First-principles data

Within r2SCAN meta-GGA, HfTaSnB3 [#63] is found to have a theoretical density of 10.85 g/cm³, a formation energy with respect to competing phases of 182 meV atom⁻¹, an E_coh per atom of 6.67 eV per atom and a D(E_F) of 0.22 per eV per atom.
NiRhP6 [#12] was studied in r2SCAN meta-GGA, where its theoretical density equals 4.64 g/cm³, its formation energy with respect to competing phases equals 27 meV atom⁻¹, its E_coh per atom equals 4.27 eV per atom and its D(E_F) equals 0.39 per eV per atom.
Within r2SCAN meta-GGA, Mg2OsSi [#194] is found to have a modulus of rigidity (G) of 61 GPa and a modulus of elasticity in tension of 155 GPa.
CsInO2 [#122] was studied in r2SCAN meta-GGA, where its volume equals 21 A^3/atom.
Within r2SCAN meta-GGA, Ba4CuNiTi2O12 [C2/m] is found to have a volume of 13 A^3/atom.
CuNbF8 [#13] was studied in r2SCAN meta-GGA, where its modulus of rigidity (G) equals 13 GPa and its modulus of elasticity in tension equals 32 GPa.
Within r²SCAN+rVV10, Sc5Se6S2 [P4332] is found to have a magnetic moment of 0.0 μB per atom.
Within the study of a defect (r²SCAN+rVV10, against HSE06's band edges), Mg on Al's site in chalcopyrite AgAlS2 [I-42d] is found to have a ΔH_f of the defect at E_F = E_VBM + E_g/2 in its most favorable growth limit of 0.20 eV.
Within r2SCAN meta-GGA, GeAs (germanium arsenide) [#36] is found to have a theoretical smallest direct band-gap energy E_g,dir of 1.53 eV. Experimentally, GeAs (monoclinic layered, C2/m) has a band gap of 0.8 eV (single crystal, 77 K, scanning tunnelling spectroscopy).
CuHg2Be2GaTe6 [#4] was studied in HSE06 with spin-orbit coupling, where its E_g,dir − E_g (HSE06+SOC) equals 0.00 eV and its spin–orbit lowering of the HSE06 gap E_g equals 0.21 eV.
Within r²SCAN+rVV10, Ac3AgS2 [#129] is found to have a theoretical density of 7.74 g/cm³, an E_coh per atom of 4.97 eV per atom and a D(E_F) of 0.614 per eV per atom.
Within r2SCAN meta-GGA, CrRh2 [P63/mmc] is found to have a volume of 13 A^3/atom.